ZrTiCl4F2 (space group I4/mmm, #139)
functional: DFT-LDA
magnetic moment: 0.21 μB per atom

Hf3TaAs (space group Pm-3m, #221)
functional: HSE06 hybrid DFT
formation energy: 0.30 eV per atom

Ta2Nb2CN3 (space group Amm2, #38)
functional: HISS
calculated band gap: 0.00 eV

NiCu2 (space group I4/mmm, #139)
functional: AM05
density of states within about 0.2 eV of the Fermi level: 0.656 states/eV per atom
mean Fermi velocity: 4.502 10⁵ m/s

CaMg2ZnBi2N6 (space group P1, #1)
functional: PET-OMAD-S (machine-learned potential)
bulk modulus: 104 GPa

BaCo2Sn2 (space group I4/mmm, #139)
functional: r2SCAN meta-GGA
remark: without LO-TO splitting
highest zone-center phonon: 213 cm⁻¹

RbHI2 (space group I4/mcm)
functional: MACE-MPA-0 (machine-learned potential)
remark: without LO-TO splitting
highest zone-center phonon: 853 cm⁻¹

wurtzite CdS (space group P63mc)
functional: DFT-LDA
calculated smallest direct gap: 1.240 eV
observed: band gap 2.42 eV

ordered Cd0.25Hg0.75Te (space group I-42m, #121), +6.75% shear strain between [001] and [110]
functional: r2SCAN meta-GGA
energy relative to the unstrained cell: 10.00 meV/atom
shear stress: 1.351 GPa

RhAuAg4 (space group Pmmm)
functional: SevenNet-0 (machine-learned potential)
bulk modulus: 101 GPa

Pd5Tl (space group Cmmm)
functional: HISS
volume: 15.9 Å³ per atom

In6WO12 (space group R-3, #148), -3.6% uniaxial strain along [0001], other dimensions held
functional: DFT (PBEsol)
static dielectric constant: 36.8

ordered GaAs0.5Sb0.5 (space group Cm, #8), +3% uniaxial strain along [100]
functional: r2SCAN meta-GGA
remark: without LO-TO splitting
highest zone-center phonon: 247 cm⁻¹

Pb2CdI6 (space group P-31m, #162), -2.25% biaxial strain in the (0001) plane
functional: PET-OMAD-S+D3(BJ) (machine-learned potential)
volume: 35.4 Å³ per atom

Na3InI6 (space group R-3, #148)
functional: PET-OMAD-S (machine-learned potential)
bulk modulus: 12 GPa

ordered In1.5Al0.5S3 (space group Cm, #8)
functional: CHGNet 0.3.0+D3(BJ) (machine-learned potential)
volume: 22.0 Å³ per atom

CaZnO2 (space group P4/mmm)
functional: r2SCAN meta-GGA
density: 4.663 g/cm³
mean distance to the nearest neighbour: 2.111 Å
lattice constant a: 3.948 Å
lattice constant c: 3.141 Å
mean distance from the Zn site to its 4 nearest neighbours: 1.974 Å

Rb2BiSbO4 (space group C2, #5), +1.5% uniaxial strain along [100]
functional: optPBE-vdW
energy relative to the unstrained cell: 0.435 meV/atom
uniaxial stress, positive in tension: 0.501 GPa

CsRhS2 (space group Immm, #71)
functional: HSE06 hybrid DFT
formation energy: -0.75 eV per atom

Pb3Hg5S6Se2 (space group P3m1)
functional: HISS
calculated smallest direct gap: 0.775 eV

Ba3InO (space group Pm-3m, #221)
functional: DFT (PBEsol)
formation energy: -1.28 eV per atom

B2 NiMn (space group Pm-3m), -0.8% uniaxial strain along [110]
functional: DFT (PBEsol)
volume: 11.8 Å³ per atom
observed: unstrained NiMn (Pm-3m): volume 13.23 Å³/atom (diffraction)

Mg2Hg2RhNi (space group C2, #5)
functional: DFT-LDA
volume: 18.6 Å³ per atom

vanadium aluminum carbide (space group R-3m, #166)
functional: r2SCAN meta-GGA
density of states within about 0.2 eV of the Fermi level: 0.859 states/eV per atom
mean Fermi velocity: 2.480 10⁵ m/s
Drude plasma energy (mean over directions): 3.950 eV
Drude plasma energy (in the basal plane): 3.987 eV
Drude plasma energy (along c): 3.876 eV
resistivity times mean free path, ρλ (mean over directions): 9.553 10⁻¹⁶ Ω m²

RbNbTe2 (space group P-6m2, #187)
functional: DFT (PBEsol)
formation energy: -0.63 eV per atom

Sr2LaFeO6 (space group Fm-3m, #225), on the lattice of Ba2LaFeO6
functional: evGW0@r2SCAN
calculated band gap: 2.60 eV

MgHg2Zn5Se8 (space group P3m1)
functional: revTPSS
calculated band gap: 0.35 eV

Ba2Cd2P2O (space group I4/mmm)
functional: MACE-MPA-0 (machine-learned potential)
remark: without LO-TO splitting
highest zone-center phonon: 372 cm⁻¹

Hf2GaN (space group R-3m, #166)
functional: BEEF-vdW
resistivity times mean free path, ρλ (in the basal plane): 15.69 10⁻¹⁶ Ω m²
resistivity times mean free path, ρλ (along c): 15.73 10⁻¹⁶ Ω m²

Al2VAsO8 (space group F-43m, #216)
functional: AM05
hole mass (harmonic mean over directions): 1.588 m_e
energy of mixing from AlVO4 and AlAsO4 in the Fd-3m structure: -2.260 meV/atom

chalcopyrite In0.5Ga0.5P
functional: GFN1-xTB (tight binding)
energy relative to the P-4m2 structure: -17.94 meV/atom

GaGeAs (space group R-3m, #166), on the lattice of GaGeSb
functional: MACE-MPA-0 (machine-learned potential)
lowest optical phonon at the zone centre (negative if imaginary): 48.10 cm⁻¹